formula  space group  system  method  remark  result  measured
ZnInAsTe  R3m  substitutional bismuth impurity at the tellurium site, site fraction 1/7  AM05  -  calculated gap between filled and empty levels 0.000 eV  -
Co2NiGa3  P4/mmm  (110) facet, 7.9 Å thick layer  PET-OMat-S (machine-learned potential)  -  surface energy 1.31 J/m2  -
La3RhPt2In3  P-62m  (10-10) surface, 13.3 Å film  PBEsol  -  density of states within about 0.2 eV of the Fermi level 0.699 states/eV per atom  -
CaPd12  P6/mmm  substitutional nickel impurity at the palladium site (10-fold site), site fraction 1/36  r2SCAN+rVV10  doubtful  net spin moment of the cell 3.841 μB  -
Rb2PBr5  I4mm  (100) facet, 11.6 Å thick layer  r²SCAN  -  ionization energy 5.92 eV  -
TaB2  P-3m1  Rh substituting for Ta, 1 in 18  r²SCAN  -  lattice constant a 3.094 Å; lattice constant c 3.308 Å; mean distance from the doped site to its 12 nearest neighbours 2.464 Å; change in volume per atom 0.412 %  -
Rb4AuBr3  Cmmm  neutral bromine vacancy defect (site 1 of 2), 32-atom simulation cell, with respect to the elemental phases  HSE06  -  formation energy 4.19 eV  -
LuCu2O4  I41/a  substitutional cadmium impurity at the copper site, site fraction 1/8  PBEsol+DMFT  doubtful: the cells may differ in a second way, such as a distortion that only some of them made, so their differences needn't come from the stated change  largest lasting moment of a d shell in the paramagnet 0.538 μB  -
RuIr2Si2  P-3m1  -  HISS  -  density of states within about 0.4 eV of the Fermi level 0.292 states/eV per atom  -
CsKZnSn  P21/m  -  PBEsol  -  lattice constant a 6.495 Å; lattice constant b 6.405 Å; lattice constant c 7.679 Å  -
Ti6NbMoCo4  I4/mmm  -  PBEsol  -  longitudinal speed of sound in a polycrystal 5.945 km/s; transverse speed of sound in a polycrystal 2.702 km/s; elastic Debye temperature 378.5 K  -
Sc4ZnS2  P21/m  substitutional phosphorus impurity at the sulfur site, site fraction 1/8  PBEsol  -  density of states within about 0.4 eV of the Fermi level 0.659 states/eV per atom  -
Pt4NiCu11  Fmmm  substitutional gold impurity at the copper site (site 5 of 5), site fraction 1/22  r2SCAN+SOC  -  density of states within about 0.4 eV of the Fermi level 0.614 states/eV per atom  -
WMoRuCo5  Amm2  -  PBEsol  -  lattice constant a 4.087 Å; lattice constant b 5.117 Å; lattice constant c 8.873 Å; density 12.09 g/cm³; mean distance to the nearest neighbour 2.490 Å; mean distance from Ru to its 12 nearest neighbours 2.548 Å  -
ceria (CeO2)  Fm-3m  (111) facet, 6.2 Å thick layer  r2SCAN-L  -  ionization energy 6.20 eV  CeO2 (Fm-3m): ionisation energy 7.55 eV (film, (111) face, photoelectron spectroscopy)
Ag5AuSn4Sb4  P-1  -  PET-MAD-S 1.6 (machine-learned potential)  doubtful: the cells may differ in a second way, such as a distortion that only some of them made, so their differences needn't come from the stated change  volume 24.2 Å³/atom  -
IrPd3  I4/mmm  neutral Pd-on-Ir antisite, 32-atom cell, Ir-rich  LDA  -  formation energy -0.79 eV  -
AlB2-type CrB2  P6/mmm  -  PBEsol+DMFT  -  largest lasting moment of a d shell in the paramagnet 1.053 μB; largest instantaneous moment of a d shell 2.143 μB  -
Mg5VO6  C2/m  (010) facet, 9.0 Å thick layer  MACE-MPA-0 (machine-learned potential)  -  surface energy 1.48 J/m2  -
TaAl  I41/amd  (101) facet, 10.7 Å thick layer  optB88-vdW  -  density of states within about 0.2 eV of the Fermi level 0.675 states/eV per atom  -
hexagonal LaH3O3  -  (0001) facet, 3.8 Å thick layer  r2SCAN+D3(BJ)+SOC  -  electron affinity 1.09 eV  -
Ag8As  I4/mmm  -  rVV10  -  density of states within about 0.4 eV of the Fermi level 0.306 states/eV per atom  -
Rb2Cu2TiTe4  C222  substitutional zinc impurity at the copper site (site 2 of 2), site fraction 1/8  PBE0  doubtful  calculated widest gap near the Fermi level 0.921 eV  -
MgHfIr2  Fm-3m  (110) surface, 11.2 Å film  PBEsol  doubtful  density of states within about 0.2 eV of the Fermi level 0.502 states/eV per atom  -